Q: What does HSE06 give for O5 V2 (Fdd2, no. 43)?
A: The calculated lowest direct bandgap is 4.04 eV.
In experiments on O5 V2 (Pmmn), the smallest direct gap is 2.3 eV (powder, diffuse reflectance).

Q: What does HSE06 give for Ga7As5Se3 (P213)?
A: The calculated lowest direct bandgap is 1.56 eV.

Q: What does HSE06 give for Cr1 Gd2 O6 (C2/c, no. 15)?
A: The calculated lowest direct bandgap is 2.23 eV.

Task: estimate the HSE06 result for BaAlGeN3 (Pmn21).
Answer: calculated lowest direct bandgap 3.55 eV, calculated electronic band gap Eg with SOC included 3.50 eV, crystallographic density Dx 5.68 g/cm3 and energy relative to the most stable decomposition products 42 meV atom⁻¹

Q: What does HSE06 give for Hf1 O6 Pt1 Sr2 (P2_1/c, no. 14)?
A: The calculated lowest direct bandgap is 3.53 eV and the calculated electronic band gap Eg with SOC included is 3.44 eV.

Task: estimate the HSE06 result for Cs1 H5 S2 Se1 (Pmc2_1, no. 26).
Answer: calculated lowest direct bandgap 4.10 eV, calculated electronic band gap Eg with SOC included 4.01 eV, crystallographic density Dx 2.37 g/cm3 and energy relative to the most stable decomposition products 3 meV atom⁻¹

Task: estimate the PBE0 result for Nd1 O4 Ta1 (P2_1/c, no. 14) (remark: 4f levels left out).
Answer: calculated lowest direct bandgap 6.15 eV

Task: estimate the r²SCAN+U+rVV10 result for VSbO5 (P212121).
Answer: calculated lowest direct bandgap 2.98 eV

Q: What does HSE06 give for orthorhombic CuGeO3 (Pmma, no. 51)?
A: The calculated lowest direct bandgap is 3.95 eV.
Experimentally, CuGeO3 (dehydrated dioptase type, R-3) has a band gap of 3.47 eV (powder, 300 K, UV-VIS reflectance).

Task: estimate the r2SCAN result for In1 O2 Rb1 (Pna2_1, no. 33).
Answer: calculated lowest direct bandgap 2.36 eV and calculated electronic band gap Eg with SOC included 2.36 eV

Q: What does HSE06 give for Ag1 Al2 F8 Na1 (Amm2, no. 38)?
A: The calculated lowest direct bandgap is 4.90 eV, the calculated electronic band gap Eg with SOC included is 4.85 eV, the crystallographic density Dx is 3.71 g/cm3 and the energy relative to the most stable decomposition products is 10 meV atom⁻¹.

Q: What does HSE06 give for β-SnWO4?
A: The calculated lowest direct bandgap is 4.98 eV, the crystallographic density Dx is 5.56 g/cm3 and the energy relative to the most stable decomposition products is -1 meV atom⁻¹.
When it is measured, the band gap is 2.7 eV (β, approximate).

Task: estimate the HSE06 result for Ge2SeS (R3m).
Answer: calculated lowest direct bandgap 0.89 eV and calculated electronic band gap Eg with SOC included 0.46 eV
When Ge2SeS (alloy, Pnma) is measured, the smallest direct gap is 1.38 eV (polarised absorption and photoreflectance) and the band gap is 1.38 eV (polarised absorption and photoreflectance).

Task: estimate the PBE0 result for Al1 Ga2 O6 Sc1 (Pna2_1, no. 33).
Answer: calculated lowest direct bandgap 6.34 eV, calculated electronic band gap Eg with SOC included 6.34 eV and crystallographic density Dx 4.83 g/cm3

Q: What does HSE06 give for wurtzite MgTe?
A: The calculated lowest direct bandgap is 3.38 eV.
As measured, MgTe (P63mc) has a band gap of 3.49 eV (β, wurtzite, direct).

Q: What does HSE06 give for Al1 As4 K6 Li1 Mg4 Sb2 (C222, no. 21)?
A: The calculated lowest direct bandgap is 1.82 eV and the calculated electronic band gap Eg with SOC included is 1.67 eV.

Task: estimate the HSE06 result for FeTe (Cmc21).
Answer: calculated lowest direct bandgap 2.39 eV

Task: estimate the HSE06 result for La2 Mo6 S9 (P-1, no. 2).
Answer: calculated lowest direct bandgap 1.82 eV and calculated electronic band gap Eg with SOC included 1.74 eV

Task: estimate the HSE06 result for Hf1 In1 O5 Sc1 (Pnma, no. 62).
Answer: calculated lowest direct bandgap 4.03 eV, calculated electronic band gap Eg with SOC included 4.01 eV, crystallographic density Dx 6.96 g/cm3 and energy relative to the most stable decomposition products 153 meV atom⁻¹

Task: estimate the HSE06 result for As3 In4 Sb1 (Pmn2_1, no. 31).
Answer: calculated lowest direct bandgap 0.38 eV and calculated electronic band gap Eg with SOC included 0.23 eV

Q: What does HSE06 give for Hg1 Mn1 O6 Te1 (P-31c, no. 163)?
A: The calculated lowest direct bandgap is 3.13 eV.

Q: What does HSE06 give for Ba1 Ca1 Mg2 N6 Nb2 (Pmmn, no. 59)?
A: The calculated lowest direct bandgap is 1.83 eV.

Task: estimate the PBE0 result for B2 Cd1 O5 Sr1 (C2/c, no. 15).
Answer: calculated lowest direct bandgap 5.84 eV, crystallographic density Dx 4.65 g/cm3 and energy relative to the most stable decomposition products -6 meV atom⁻¹

Task: estimate the HSE06 result for Ba2 Mg1 S3 (Pnma, no. 62).
Answer: calculated lowest direct bandgap 3.21 eV and calculated electronic band gap Eg with SOC included 3.17 eV

Q: What does HSE06 give for Al2 Mo1 O6 (P4_2/mnm, no. 136)?
A: The calculated lowest direct bandgap is 2.21 eV.

Task: estimate the HSE06 result for Ag1 Be1 Na1 S4 Si1 (I-4, no. 82).
Answer: calculated lowest direct bandgap 3.85 eV

Q: What does HSE06 give for Al3 Ca1 La1 O7 (P2_1, no. 4)?
A: The calculated lowest direct bandgap is 6.18 eV, the crystallographic density Dx is 3.93 g/cm3 and the energy relative to the most stable decomposition products is -4 meV atom⁻¹.

Task: estimate the HSE06 result for Ca1 Ge2 S2 (P-3m1, no. 164).
Answer: calculated lowest direct bandgap 0.29 eV and calculated electronic band gap Eg with SOC included 0.21 eV

Task: estimate the HSE06 result for As1 Ga1 O4 (Cmcm, no. 63).
Answer: calculated lowest direct bandgap 4.17 eV, crystallographic density Dx 5.12 g/cm3 and energy relative to the most stable decomposition products 56 meV atom⁻¹
When As1 Ga1 O4 (hexagonal, P3121) is measured, the density is 4.2 g/cm³.

Q: What does HSE06 give for Be4 Te5 Zn1 (Cmc2_1, no. 36)?
A: The calculated lowest direct bandgap is 3.16 eV and the calculated electronic band gap Eg with SOC included is 2.45 eV.

Task: estimate the HSE06 result for Ge1 O6 Ti2 (P4_2/mnm, no. 136).
Answer: calculated lowest direct bandgap 3.02 eV, crystallographic density Dx 4.89 g/cm3 and energy relative to the most stable decomposition products 45 meV atom⁻¹

Task: estimate the r²SCAN+rVV10 result for K2H2C(CO3) (P-1, no. 2).
Answer: calculated lowest direct bandgap 3.98 eV